First-principles data

| formula | symmetry | system | theory | remark | calculated band-gap energy [eV] | expt. |
|---|---|---|---|---|---|---|
| CuHg$_{2}$GaS$_{4}$ | No. 5 | - | DFT-LDA | - | 0.00 | - |
| CrFeB4 | P6/mmm | - | r2SCAN+SOC | - | 0.00 | - |
| Y$_{6}$Ag$_{4}$AlGa | No. 12 | +0.8% isotropic strain within the (010) plane | HSE | - | 0.00 | - |
| Ag | No. 166 | - | HSE | - | 0.00 | Ag (phase not stated): band gap 0 eV (a metal, no gap) |
| Ba2WTiO6 | Fm-3m | on the lattice of Sr2WTiO6 | HISS | - | 0.00 | - |
| Sc4CoRu3C8 | I-42m | at 6 GPa | GGA-PBEsol | - | 0.00 | - |
| C15 ZrCo$_{2}$ | No. 227 | +0.5% isotropic strain within the (001) plane | HSE12 | - | 0.00 | - |
| CoGaGe | No. 62 | -2.25% (001) biaxial strain, out-of-plane dimension fixed | BEEF-vdW | - | 0.00 | - |
| PtCu$_{2}$ | No. 12 | pressurized to 16 GPa | HSE | - | 0.00 | - |
| NbRu4Ge3 | I4/mmm | - | r²SCAN | - | 0.00 | - |
| Sn$_{3}$Br$_{2}$I$_{4}$ | No. 164 | - | evGW0@PBEsol | - | 2.66 | - |
| Na$_{2}$H$_{4}$InO$_{4}$Br | No. 129 | at the lattice parameters of Na$_{2}$H$_{4}$InO$_{4}$Cl | evGW0@PBEsol | - | 6.15 | - |
| RhAl$_{2}$Cu$_{2}$ | No. 83 | - | LDA+SOC | - | 0.00 | - |
| C2Cl16Si6 | P-1 | at 1.5 GPa | DD-RSH-CAM | - | 7.57 | - |
| Cd$_{3}$STe$_{2}$ | No. 44 | -3% isotropic strain within the (001) plane | SOGGA | - | 0.45 | - |
| SnGe | No. 12 | -0.8% isotropic strain within the (001) plane | EV93 | - | 0.00 | - |
| Ba2Ga2O5 | Imma | - | SCAN | - | 1.64 | - |
| TaMoAuAl$_{5}$ | No. 25 | - | TM | - | 0.00 | - |
| tetragonal zircon BiVO4 | I41/amd | - | LAK | - | 3.06 | - |
| ScTaNi₄Ga₂ | P6̄m2 | - | N12 | - | 0.00 | - |
| ZrMo$_{2}$O$_{8}$ | No. 164 | uniaxial ε_[11$\bar{2}$0] = +2%, ε$_{⊥}$ = 0 | DFT-LDA | - | 2.91 | - |
| Ni$_{9}$ZnSi$_{2}$ | No. 123 | - | r²SCAN | - | 0.00 | - |
| CH3SiNO | Pnma | +2% biaxial strain in the (001) plane, other dimensions held | rev-vdW-DF2 | - | 5.96 | - |
| BaGa$_{2}$P$_{2}$O$_{7}$ | No. 155 | - | HSE | doubtful: the cell's symmetry or starting geometry may have kept it from a lower structure | 4.47 | - |
| SnPt2S4Se2 | P3m1 | +0.75% biaxial strain in the (0001) plane | r2SCAN+D3(BJ) | - | 0.65 | - |
| Hf$_{2}$CoAl$_{3}$ | No. 65 | - | SOGGA11 | - | 0.00 | - |
| BaPbCu$_{2}$Se$_{2}$F$_{2}$ | No. 99 | - | GGA-PBEsol | - | 0.95 | - |
| Cu$_{2}$ZnGeSe$_{4}$ | No. 40 | - | HSE | - | 0.79 | Cu2ZnGeSe4 (I-4): band gap 1.38 eV (powder, diffuse reflectance) |
| Mn$_{3}$FePt$_{4}$ | No. 10 | - | PBEsol+DMFT | - | 0.00 | - |
| Rh$_{3}$Cu$_{7}$ | No. 8 | - | HSE | - | 0.00 | - |
| InGaAlAs$_{3}$ | No. 156 | - | PBE0 | - | 1.47 | - |
| C$_{2}$N$_{4}$O$_{4}$Te$_{3}$ | No. 15 | uniaxial ε_[100] = +3%, ε$_{⊥}$ = 0 | PBEsol+D3(BJ) | - | 0.80 | - |